{"compound": "orthorhombic SrCl2", "space_group": "No. 58", "method": "DFT (PBE)", "atomic volume [Å^3/atom]": 34.2, "lab value": "SrCl2 (Fm-3m): volume 28.30 Å³/atom (diffraction)"}
{"compound": "hexagonal K3Sb", "space_group": "No. 194", "method": "DFT (PBEsol)", "remark": "without LO-TO splitting", "ω_max(Γ) [1/cm]": 132}
{"compound": "cubic BaF2", "system": "at p = 2 GPa", "method": "DFT (PBEsol)", "remark": "without LO-TO splitting", "ω_max(Γ) [1/cm]": 257, "lab value": "BaF2 (fluorite, Fm-3m) at ambient pressure: highest zone-centre phonon 240.9 cm⁻¹ (single crystal, 300 K, Raman spectroscopy)"}
{"compound": "CsCl-type LuHg", "space_group": "No. 221", "method": "SCAN", "atomic volume [Å^3/atom]": 22.9, "lab value": "volume 23.46 Å³/atom (diffraction)"}